DFT results

Q: What does PBEsol give for AgTlI₂ (I4/mcm, no. 140) (remark: doubtful)?
A: The average high-frequency dielectric constant is 7.250 and the orientationally averaged refractive index in the long-wavelength limit is 2.693.

Q: What does PBEsol give for bromargyrite (silver bromide)?
A: The average high-frequency dielectric constant is 6.500, the orientationally averaged refractive index in the long-wavelength limit is 2.549 and the birefringence Δn (n_e − n_o) is 0.000.
When it is measured, the electronic permittivity is 4.62 (298 K) and the refractive index is 2.253 (bromargyrite (halite type), at 589 nm).

Task: estimate the PBEsol result for Ga₂AlP₃ (I-4m2, no. 119).
Answer: average high-frequency dielectric constant 9.812 and orientationally averaged refractive index in the long-wavelength limit 3.132

Q: What does PBE give for zinc-blende magnesium telluride?
A: The average high-frequency dielectric constant is 5.496, the orientationally averaged refractive index in the long-wavelength limit is 2.344 and the birefringence Δn (n_e − n_o) is 0.000.

Task: estimate the PBE result for ZrGeSi₄N₈ (Pm, no. 6).
Answer: average high-frequency dielectric constant 5.127 and orientationally averaged refractive index in the long-wavelength limit 2.264

Q: What does PBE give for lithium orthosilicate (Cmcm, no. 63)?
A: The average high-frequency dielectric constant is 2.738 and the orientationally averaged refractive index in the long-wavelength limit is 1.655.
In experiments on Li4SiO4 (P21/m), the refractive index is 1.6 (single value listed).

Task: estimate the PBE result for RbAlGeO4 (P63).
Answer: average high-frequency dielectric constant 2.651, orientationally averaged refractive index in the long-wavelength limit 1.628 and birefringence Δn (n_e − n_o) -0.012

Q: What does PBE give for B1 sodium bromide?
A: The average high-frequency dielectric constant is 2.884, the orientationally averaged refractive index in the long-wavelength limit is 1.698 and the birefringence Δn (n_e − n_o) is 0.000.
Measurements on it find an electronic permittivity of 2.62 (NaCl type) and a refractive index of 1.6412 (at 589.3 nm).

Q: What does PBEsol give for ordered Sn₀.₇₅Ge₀.₂₅O₂ (P2, no. 3) (remark: doubtful)?
A: The average high-frequency dielectric constant is 4.822 and the orientationally averaged refractive index in the long-wavelength limit is 2.196.

Q: What does PBEsol give for ZnSiN2 (P3m1) (remark: doubtful)?
A: The average high-frequency dielectric constant is 5.983 and the orientationally averaged refractive index in the long-wavelength limit is 2.446.
In experiments on ZnSiN2 (Pna21), the refractive index is 2.18 (film, at 676.4 nm, in the basal plane, TM guided mode, assumed to be n_y).

Q: What does PBE give for rhombohedral cadmium metastannate (remark: doubtful)?
A: The average high-frequency dielectric constant is 5.110 and the orientationally averaged refractive index in the long-wavelength limit is 2.261.

Task: estimate the PBE result for alpha-lithium iodate.
Answer: average high-frequency dielectric constant 3.639, orientationally averaged refractive index in the long-wavelength limit 1.908 and birefringence Δn (n_e − n_o) -0.141
In experiments on LiIO3 (P63), the electronic permittivity is 3.06 (along c, measured optical dielectric tensor), the refractive index is 1.86 (single crystal) and the size of the birefringence is 0.15 (α, single crystal, approximate, no - ne).

Q: What does PBE give for ordered BaSe₀.₇₅S₀.₂₅ (Pm-3m, no. 221)?
A: The average high-frequency dielectric constant is 5.114, the orientationally averaged refractive index in the long-wavelength limit is 2.261 and the birefringence Δn (n_e − n_o) is 0.000.

Q: What does PBE give for CdZn3Se4 (P-43m) (remark: doubtful)?
A: The average high-frequency dielectric constant is 7.807 and the orientationally averaged refractive index in the long-wavelength limit is 2.794.

Q: What does PBEsol give for Sc2InGaO6 (R3)?
A: The average high-frequency dielectric constant is 4.769, the orientationally averaged refractive index in the long-wavelength limit is 2.184 and the birefringence Δn (n_e − n_o) is -0.058.

Task: estimate the r2SCAN result for Zr₂As₃PS₁₂ (Pm, no. 6).
Answer: average high-frequency dielectric constant 6.083 and orientationally averaged refractive index in the long-wavelength limit 2.466

Q: What does PBEsol give for RbZnBr₃ (P6₃/mmc, no. 194)?
A: The average high-frequency dielectric constant is 3.565, the orientationally averaged refractive index in the long-wavelength limit is 1.888 and the birefringence Δn (n_e − n_o) is 0.061.

Q: What does PW91 give for BeTe (F-43m)?
A: The average high-frequency dielectric constant is 7.447, the orientationally averaged refractive index in the long-wavelength limit is 2.729 and the birefringence Δn (n_e − n_o) is 0.000.
In experiments on it, the electronic permittivity is 7 (zinc blende, 298 K, infrared reflection) and the refractive index is 2.65 (at 589 nm).

Q: What does PBE give for geikielite (magnesium titanate)?
A: The average high-frequency dielectric constant is 4.701, the orientationally averaged refractive index in the long-wavelength limit is 2.168 and the birefringence Δn (n_e − n_o) is -0.305.
In experiments on it, the refractive index is 2.19 (geikielite (hexagonal), mean index).

Task: estimate the PBEsol result for BaSr₂Cl₆ (P-6, no. 174).
Answer: average high-frequency dielectric constant 3.415, orientationally averaged refractive index in the long-wavelength limit 1.848 and birefringence Δn (n_e − n_o) -0.026

Q: What does PBEsol give for digallium pentatelluride (I4/m, no. 87) (remark: doubtful)?
A: The average high-frequency dielectric constant is 17.41 and the orientationally averaged refractive index in the long-wavelength limit is 4.172.

Q: What does PBE+D3(BJ) give for Se₂S (C2, no. 5) (remark: doubtful)?
A: The average high-frequency dielectric constant is 13.09 and the orientationally averaged refractive index in the long-wavelength limit is 3.618.

Task: estimate the PBEsol result for Rb2NaAgTi2O6 (C2).
Answer: average high-frequency dielectric constant 4.008 and orientationally averaged refractive index in the long-wavelength limit 2.002

Q: What does PBEsol give for YAl2InN4 (Pmmm) (remark: doubtful)?
A: The average high-frequency dielectric constant is 7.802.